crystal & space group & experiment & functional & result \\
\hline
V3SbO10 & P4/n & - & HSE06 & computed least direct gap 2.36 eV \\
Ag2MgGeTe4 & I-4 & - & HSE06+D3 & computed least direct gap 1.28 eV; density 5.64 g/cm³; energy above competing phases 67 meV/atom \\
Ge9Si & I-4 & - & HSE06 & computed least direct gap 1.10 eV \\
CsTlBa$_2$V$_2$O$_8$ & P3 & - & HSE06 & computed least direct gap 4.82 eV; computed band gap with spin-orbit coupling 4.68 eV \\
Bi$_4$Se$_5$S & C2/m & - & HSE06 & computed least direct gap 0.76 eV \\
double perovskite Ba$_2$ScSbO$_6$ & - & band gap 4.2 eV (powder, diffuse reflectance) & HSE06 & computed least direct gap 5.40 eV \\
TlNbI$_3$Br$_3$ & R3 & - & vdW-DF-cx & computed least direct gap 0.90 eV \\
Si$_2$TeS$_3$ & P2$_1$/c & - & HSE06 & computed least direct gap 2.79 eV; computed band gap with spin-orbit coupling 2.69 eV \\